crystal & space group & case & experimental value & functional & calculated bandgap [eV] \\
\hline
HgBe4SSe4 & R3m & - & - & HSE06 hybrid DFT & 1.58 \\
silver gallium disulfide (AgGaS2) & P3m1 & - & AgGaS2 (I-42d): band gap 2.7 eV (300 K, thermal gap) & B3LYP & 1.89 \\
NiV3TiZr & R3m & - & - & HSE06 hybrid DFT & 0.00 \\
Ga3Pt2Y2 & C2/m & - & - & rVV10 & 0.00 \\
C18H10Cl2O2S2 & P-1 & -3.6% uniaxial strain along [100], other dimensions held & unstrained C18H10Cl2O2S2 (P-1): optical gap 2.08 eV (295 K, optical spectroscopy) & HSE06+D3(BJ) & 1.98 \\
Al4P3As & R3m & on the lattice of Ga4P3As & - & DD-RSH-CAM & 2.32 \\
TaSrNO2 & Ima2 & -4.5% biaxial strain in the (001) plane, other dimensions held & unstrained TaSrNO2 (alloy, I4/mcm): band gap 2.16 eV (diffuse reflectance) & evGW0@r2SCAN & 2.02 \\
C5H4F2OS2 & C2/c & +1.5% biaxial strain in the (100) plane, other dimensions held & - & RS-DDH & 6.45 \\